Q: What does HSE06@PBE give for Ag2PdP2O7 (C2/c) (+2% biaxial strain in the (010) plane)?
A: The theoretical Eg is 3.02 eV.

Q: What does LDA (VWN) give for GeGa4Te7 (P-3m1)?
A: The theoretical Eg is 0.00 eV.

Task: estimate the r2SCAN0 result for ordered InAl0.5Ga0.5O3 (R3) (+2.4% (0001) biaxial strain).
Answer: theoretical direct band gap 4.814 eV

Q: What does PET-OMat-S (machine-learned potential) give for cinnabar-type CdTe?
A: The enthalpy of formation is -0.36 eV atom⁻¹.
In the lab, CdTe (zincblende, F-43m) shows a formation enthalpy of -100.8 kJ/mol (300 K).

Q: What does DFT (r2SCAN) give for PdCo2Si6 (P-3m1)?
A: The density of states within about 0.2 eV of the Fermi energy is 0.238 states/eV per atom.

Task: estimate the PW91 result for CoAgGe2 (Pmn21) (at a pressure of 3 GPa).
Answer: density of states within about 0.2 eV of the Fermi energy 0.390 states/eV per atom

Task: estimate the GW (G0W0 from PBE) result for rhombohedral LaAlO3 (R-3c).
Answer: theoretical Eg 5.83 eV
As measured, it has a band gap of 5.6 eV (perovskite).

Q: What does MACE-MPA-0 (machine-learned potential) give for SrCaIrO4 (I4mm) (remark: without LO-TO splitting)?
A: The top zone-centre optical mode is 722 cm⁻¹.

Q: What does GW (G0W0 from PBE) give for MgCdZnO3 (P3m1)?
A: The theoretical direct band gap is 2.372 eV.

Task: estimate the PBE+D3(BJ) result for a sheet of Bi2S3.
Answer: theoretical Eg 1.15 eV

Task: estimate the WC result for CoCuSn2 (Pnnm) (remark: without LO-TO splitting).
Answer: top zone-centre optical mode 272 cm⁻¹

Q: What does DFT (PBEsol) give for Ni (Fm-3m) (remark: doubtful)?
A: The density is 9.383 g cm⁻³.
Experiment gives it a density of 8.9 g/cm³ (fcc, 298 K).

Task: estimate the DFT (r2SCAN) result for ReSSe (P63mc) (at a pressure of 2 GPa) (remark: doubtful: the k-mesh, or the interpolation on it, may be too coarse).
Answer: density of states within about 0.2 eV of the Fermi energy 0.680 states/eV per atom

Task: estimate the HSE03 result for SnC (P63mc) (uniaxial [1-100] strain of +3%, laterally clamped).
Answer: theoretical Eg 1.33 eV

Task: estimate the PBE+U result for BaNi2Si2O7 (Cmcm).
Answer: lattice parameter a 12.84 Å, lattice parameter b 7.280 Å and unit cell dimension c 7.127 Å

Task: estimate the r2SCAN+rVV10 result for GaAlTe3 (Imma).
Answer: density of states within about 0.2 eV of the Fermi energy 0.262 states/eV per atom

Q: What does HSE03 give for SbInNi2O6 (R3) (+1% (0001) biaxial strain)?
A: The theoretical Eg is 2.29 eV.

Q: What does DFT (PBE) give for Mn3PdSb12 (P-1)?
A: The largest on-site spin moment is 2.440 Bohr magnetons.

Task: estimate the PET-MAD-S 1.6 (machine-learned potential) result for a 2D sheet of GaS (uniaxial strain εyy = +1%, y in-plane and ⊥ shortest lattice vector) (remark: without LO-TO splitting).
Answer: top zone-centre optical mode 365 cm⁻¹

Q: What does DFT (r2SCAN) give for ordered Hg0.5Zn0.5Te (R3m) (remark: doubtful: it includes the strain energy of another functional's geometry)?
A: The enthalpy of formation is -0.35 eV atom⁻¹.

Task: estimate the PET-OMat-S (machine-learned potential) result for PtCu3 (Pm-3m).
Answer: compression modulus 174 GPa

Task: estimate the DFT (r2SCAN) result for cubic ReO3 ([001] axis strained uniaxially by -1%) (remark: without LO-TO splitting).
Answer: top zone-centre optical mode 731 cm⁻¹

Q: What does PBE+D3(BJ) give for Hf3S4Se2 (P-3m1)?
A: The density is 6.737 g cm⁻³, the average nearest-neighbor distance ⟨dNN⟩ is 2.584 Å, the lattice parameter a is 3.642 Å, the unit cell dimension c is 17.63 Å and the mean bond length between the Hf site and its 6 nearest neighbours is 2.584 Å.

Q: What does DFT (PBEsol) give for wurtzite InSb (P63mc) (-1.5% biaxial strain in (0001), no Poisson relaxation) (remark: without LO-TO splitting)?
A: The top zone-centre optical mode is 182 cm⁻¹.
Experiment gives unstrained InSb (F-43m) a highest zone-centre phonon of 184.8 cm⁻¹.